crystal	space group	case	lab value	method	remark	result
orthorhombic ZnSiN₂	-	uniaxial strain ∥ [010]: +3%, transverse dimensions constant	-	HSE06@PBE	-	calculated smallest direct gap 4.675 eV
Ru2Ni	P4/nmm	-	-	SCAN	-	N(E) within ~0.2 eV of EF 1.238 states/eV per atom
cubic CoLaO₃	Pm-3m	pressure: 5 GPa	-	r2SCAN	-	N(E) within ~0.2 eV of EF 0.803 states/eV per atom; DOS spin polarization near EF -80.73 %
CdZn3Se4	Amm2	-	CdZn3Se4 (alloy, F-43m): band gap = 2.46 eV (film, 15 K, photoluminescence)	HSE06@PBE	-	calculated smallest direct gap 1.758 eV
Si₄GeSn₃	P2	-	-	LDA	-	N(E) within ~0.2 eV of EF 0.023 states/eV per atom; arithmetic mean of the Voigt and Reuss shear moduli 44.08 GPa; Young's modulus (Voigt–Reuss–Hill average) 109.1 GPa; Voigt-Reuss-Hill Poisson ratio ν_VRH 0.237; empirically predicted hardness HV 6.657 GPa; aggregate compressional wave velocity VP 5.270 km s⁻¹
MnPb3Se2Te2	Pm	-	-	SevenNet-0 (machine-learned potential)	not the ground state	mean atomic volume 31.8 Å3/atom
In₃PBi₂	P3m1	-	-	PET-OMat-S (machine-learned potential)	-	K0 34 GPa
ZrCdN₂	R-3m	-	-	PBE	doubtful	harmonic average of the effective mass of holes over crystal directions 0.622 mₑ
AlScIn₄N₆	P3m1	pressure: 20 GPa	-	PET-OMat-S (machine-learned potential)	-	frequency of the lowest Γ-point optical mode (negative values denote imaginary frequencies) 41.03 cm⁻¹
T1-phase NaNbO3	Cmcm	-	NaNbO3 (rhombic, Pbcm): formation enthalpy = -1325 kJ/mol (298 K)	PBEsol	-	enthalpy of formation -2.60 eV per atom
NiK₂O₂	I4/mmm	(001) biaxial strain, ε = -2%	-	PET-OMat-S (machine-learned potential)	without LO-TO splitting	highest phonon wavenumber at q = 0 (without LO–TO splitting) 768 cm⁻¹
Ru2Ni2SiGe	P3m1	at 2.5 GPa	-	PBEsol	-	N(E) within ~0.2 eV of EF 0.654 states/eV per atom
HgPbS₂	R3m	pressure: 4.5 GPa	-	HSE06@PBE	-	calculated electronic band gap 0.82 eV
SnNbBa₂O₆	P4/mmm	-	-	SevenNet-0 (machine-learned potential)	-	K0 116 GPa
Al₂MnCa₃Si₃	P6₃/mmc	-	-	PBE	-	magnetic moment 0.00 μB/atom
BeGeCTe	I2₁2₁2₁	-	-	PBEsol	-	distance from Te to its farthest first-shell neighbor 2.599 Å
Al₂NP	P4/mmm	-	-	RPBE	-	N(E) within ~0.2 eV of EF 0.136 states/eV per atom
GaBP₂	R3m	-	-	PW91	-	frequency of the lowest Γ-point optical mode (negative values denote imaginary frequencies) 72.78 cm⁻¹
PbSiN2	P3m1	-0.5% biaxial strain in the (0001) plane	-	PBE+D3(BJ)	-	lattice parameter a 3.103 Å; c 7.123 Å; density 7.361 g/cm³; mean distance to the closest neighbouring atom 1.883 Å; minimum first-shell distance around Pb 2.241 Å; distance from Pb to its farthest first-shell neighbor 2.241 Å
high quartz (SiO₂)	-	-	SiO2 (amorphous, fused silica): band gap = 8.9 eV	HSE06@PBE	-	calculated electronic band gap 7.53 eV
Li4Cd2SnGeS8	Pm	at 1 GPa	-	PBEsol	-	mean atomic volume 21.1 Å3/atom
Zn2TiSiO6	R3	-	-	MACE-MPA-0 (machine-learned potential)	-	K0 205 GPa
TiMo2B6	R-3m	-	-	PBEsol	-	mean atomic volume 8.5 Å3/atom
BeZnSeTe	P3m1	-	-	HSE06	-	calculated smallest direct gap 2.270 eV